[PET-MAD-S 1.6 (machine-learned potential)] ScNbB2 in Pmn21: V/N = 12.1 Å³ per atom
[SevenNet-0 (machine-learned potential)] CdZn3O4 in Pm: V/N = 13.5 Å³ per atom
[PET-MAD-S 1.6 (machine-learned potential)] hexagonal tungsten monocarbide: V/N = 10.5 Å³ per atom [experiment: volume 10.38 Å³/atom (300 K, diffraction)]
[DFT (PBEsol)] CdHgSeTe in P3m1: V/N = 31.6 Å³ per atom
[PET-OMat-S (machine-learned potential)] ThCr2Si2-type BaPd2As2 in I4/mmm: V/N = 21.6 Å³ per atom
[DFT (PBEsol)] Ni3Al4 in C2/m: V/N = 14.0 Å³ per atom
[DFT (r2SCAN)] GeSiTh2 in Pmc21: V/N = 25.1 Å³ per atom
[PET-MAD-S 1.6 (machine-learned potential)] CaGeSr in Pnma: V/N = 30.4 Å³ per atom [experiment: volume 30.77 Å³/atom (diffraction)]